Computed values

## orthorhombic Mo2C8O2NCl4 (space group Amm2, orthorhombic), wavelength: 633, thickness: 10
PBEsol, from the optical spectrum results
Drude plasma energy ħω_p: 3.32 eV

## orthorhombic Sc3TiN4 (space group Cmmm, orthorhombic)
r2SCAN results
G: 183 GPa
tensile modulus: 436 GPa

## ScAl3 (space group I4/mmm)
r2SCAN results
r2SCAN resistivity of a square wire of width 8 nm at 300 K, including any spin-orbit correction: 27.0 μΩ·cm
Drude momentum relaxation time of electrons at 300 K in r2SCAN, with any spin-orbit coupling correction included: 15.0 fs
r2SCAN Ziman electron-phonon resistivity at 77 K, SOC-corrected where applicable: 1.18 μΩ·cm
ω_p (r2SCAN + SOC correction, if any): 4.99 eV
r2SCAN phonon-limited temperature coefficient of resistivity α at 300 K with any correction for spin-orbit coupling: 0.399 % per K
resistivity along the most resistive direction divided by that along the least resistive (r²SCAN, any spin-orbit correction included): 1.17

## CrF2 (space group P42/mnm)
r2SCAN results
bulk elastic modulus: 50 GPa

## tetragonal KMn4GeAs2 (space group P4/mmm, tetragonal)
r2SCAN results
G: 22 GPa
tensile modulus: 55 GPa

## Si2TeS3 (space group P21/c)
HSE06 results
calculated band gap: 2.74 eV

## orthorhombic Tl3VO4 (space group Imm2, orthorhombic)
r2SCAN+rVV10 results
G: 14 GPa
tensile modulus: 36 GPa

## orthorhombic CuAlGe2Si4As4 (space group C222, orthorhombic)
HSE06 results
calculated band gap: 0.40 eV

## monoclinic MgZr4N6 (space group C2/m, monoclinic)
PBEsol results
volume: 12.6 Å³ per atom

## (20-21)-oriented hexagonal La3PdGa3Si2 surface (space group P-62m, hexagonal)
r2SCAN results
surface energy: 1.16 J m⁻²

## monoclinic Hg2Ni3TeO8 (space group C2/m, monoclinic)
r2SCAN+U results
volume: 14.0 Å³ per atom

## cubic PtGeTe (space group P213, cubic)
r2SCAN+rVV10 results
formation energy from the elements: -0.48 eV per atom

## monoclinic CuPt2RhO6 (space group C2/m, monoclinic)
r2SCAN+U results
density: 7.65 g/cc
formation energy ΔE_cp relative to the most competing phases: 131 meV/atom

## (100)-oriented tetragonal CaSO4 surface (space group I41/amd, tetragonal)
r2SCAN results
ionisation energy: 7.66 eV

## rhombohedral Cu6Cr3RhMo4O24 (space group R-3, rhombohedral)
r2SCAN results
volume: 10.4 Å³ per atom

## HfTi5B4N4 (space group R-3m)
r2SCAN results
calculated band gap: 0.00 eV

## tetragonal AcPaO4 (space group I41/amd, tetragonal)
HSE06 results
calculated smallest direct gap: 4.27 eV

## orthorhombic K2NiTiO4 (space group Pca21, orthorhombic)
r2SCAN+U results
G: 22 GPa
tensile modulus: 59 GPa

## orthorhombic ScMo2C2H (space group Imm2, orthorhombic), spin-orbit: if heavy
linear response in r2SCAN results
electron-phonon interaction constant λ: 0.78

## LaCu2Al3 (space group P6/mmm)
r2SCAN results
net magnetic moment μ: 0.00 μB/atom

## InGaSe3 (space group P3m1)
r2SCAN+rVV10 results
net magnetic moment μ: 0.00 μB/atom

## wolframite-type FeNbO4
r2SCAN+U results
maximum on-site magnetic moment: 3.99 μB
magnetization: 0.00 T
energy advantage of parallel spin alignment over the best alternative arrangement: -18 meV per magnetic atom

## Sc2ZnN (space group P4/nmm)
r2SCAN results
density: 4.67 g/cc
formation energy ΔE_cp relative to the most competing phases: 152 meV/atom
atomization energy per atom: 4.72 eV per atom
DOS at the Fermi level: 0.35 per eV per atom

## α-SeO2
r2SCAN+rVV10 results
highest zone-centre vibrational wavenumber excluding the longitudinal-optical (LO) shift: 937 cm-1
dominant Raman peak position (120–400 cm⁻¹ window): 248 cm-1
differential Raman cross-section per unit volume of the most intense peak between 120 and 400 cm⁻¹: 526.8 10⁻⁹ per cm and steradian
area of the dominant Raman band in the 120–400 cm⁻¹ window normalised to the whole-spectrum area: 17 %
total Raman efficiency S_tot in the 120–400 cm⁻¹ window without LO lines: 1275.6 10⁻⁹ per cm and steradian

## Ni2InGa (space group P63/mmc)
r2SCAN results
formation energy from the elements: -0.29 eV per atom

## hexagonal Nb2BAs (space group P63/mmc, hexagonal), spin-orbit: if heavy
phonons alone in r2SCAN, at 300 K results
ρ_ph(300 K) from r2SCAN with any SOC correction: 32.01 μΩ·cm
conduction-electron mean free path at 300 K calculated with r2SCAN plus any correction for spin-orbit interaction: 8.7 nm

## rhombohedral ScAsSe3 (space group R3m, rhombohedral)
HSE06 results
calculated smallest direct gap: 1.43 eV

## CsSr2LaNi8P8 (space group P4/nmm)
r2SCAN, from the Fermi surface results
⟨ħω_p⟩: 4.13 eV

## delafossite CuGaO2
r2SCAN results
r2SCAN starting-point direct band gap: 2.25 eV
measured: CuGaO2 (Pna21): optical gap 1.47 eV (at an unstated temperature, by diffuse reflectance, on a powder)

## CaB2O4-I
r2SCAN, quasi-harmonic to first order results
mean linear thermal expansion coefficient at 300 K from r2SCAN: 10.0 ×10⁻⁶ K⁻¹
mean α_L (r²SCAN, 300–1000 K): 11.4 ×10⁻⁶ K⁻¹
average Grüneisen parameter at 300 K (r2SCAN): 0.95
constant-volume thermal pressure coefficient at 300 K from the r2SCAN functional: 2.09 MPa/K

## TiSi39C40 (space group Pm), (100) surface
r2SCAN results
surface energy: 3.00 J m⁻²

## monoclinic LiBO2 (space group P21/c, monoclinic)
r2SCAN+rVV10 results
density: 2.27 g/cc
atomization energy per atom: 5.97 eV per atom
measured: density 2.18 g/cm³